{"formula": "wolframite-type WMgO₄", "case": "-1% biaxial strain in the (001) plane", "xc": "DFT-r2SCAN", "volume [A^3/atom]": 10.8, "observed": "unstrained WMgO4 (P2/c): volume 11.00 Å³/atom (diffraction)"}
{"formula": "cesium sodium copper oxide CsNa₂CuO₂", "sg": "I4/mmm, #139", "xc": "SevenNet-l3i5 (machine-learned potential)", "compression modulus [GPa]": 33}
{"formula": "intermetallic La₃In₂", "sg": "I4/mmm, #139", "xc": "DFT-r2SCAN", "remark": "without LO-TO splitting", "maximum zone-center phonon frequency (no LO-TO splitting) [cm-1]": 109}
{"formula": "intermetallic SrZn₅", "sg": "P6/mmm, #191", "xc": "r2SCAN+rVV10+SOC", "volume [A^3/atom]": 17.9, "observed": "SrZn5 (Pnma): volume 19.59 Å³/atom (diffraction)"}
{"formula": "Zr3RhCu2Al3", "sg": "P-62m", "xc": "DFT-r2SCAN", "room-temperature resistivity [uOhm cm]": 57.6}
{"formula": "lead cadmium tin sulfide Pb₃CdSnS₅", "sg": "R3m, #160", "case": "+0.5% uniaxial strain along [0001]", "xc": "DFT-r2SCAN", "volume [A^3/atom]": 24.9}
{"formula": "Ga2Al3PSb4", "sg": "R3m", "xc": "r2SCAN+D3(BJ)+SOC", "volume [A^3/atom]": 26.9}
{"formula": "Ba5MgS6", "sg": "C2/m", "xc": "DFT-r2SCAN", "remark": "doubtful: two programs disagree under PBEsol", "theoretical band gap Eg [eV]": 2.56}